{"formula": "germanium (Ge)", "xc": "GFN1-xTB (tight binding)", "atomic volume [Å³ per atom]": 24, "observed": "volume 22.63 Å³/atom (298 K, diffraction)"}
{"formula": "monoclinic GaB5N3Sb3", "sg": "C2", "xc": "r2SCAN+rVV10", "hole eff. mass (directional harmonic avg.) [mₑ]": 0.297}
{"formula": "tetragonal ThBi2", "sg": "P4/nmm", "case": "under 2 GPa", "xc": "r²SCAN", "volumetric strain [%]": -2.767}
{"formula": "tetragonal RuCoPtRh", "sg": "P4mm", "xc": "PBEsol", "remark": "doubtful", "magnetic moment per atom [μ_B/atom]": 0.4}
{"formula": "monoclinic HfSn2SiO8", "sg": "P2/m", "xc": "PBEsol", "me* [mₑ]": 0.29}
{"formula": "monoclinic B6N5P", "sg": "Cm", "case": "(001) plane strained biaxially by -1.2%", "xc": "GFN1-xTB (tight binding)", "me* [mₑ]": 1.41}
{"formula": "trigonal Ge5Si7", "sg": "P3m1", "xc": "Tersoff (force field)", "incompressibility [GPa]": 88}
{"formula": "orthorhombic Ge2N2O", "sg": "Cmc21", "case": "+1.2% [001] uniaxial strain", "xc": "PBE", "a [Å]": 9.414, "length of lattice vector b [Å]": 5.834, "cell length c [Å]": 5.242, "crystal density [g/cm3]": 4.367, "average nearest-neighbor distance ⟨dNN⟩ [Å]": 1.808, "shortest bond length from Ge to its first coordination sphere [Å]": 1.781, "observed": "Ge2N2O (Cmc21): a = 9.312, b = 5.755, c = 5.105 Å (diffraction, on the paper's own axes)"}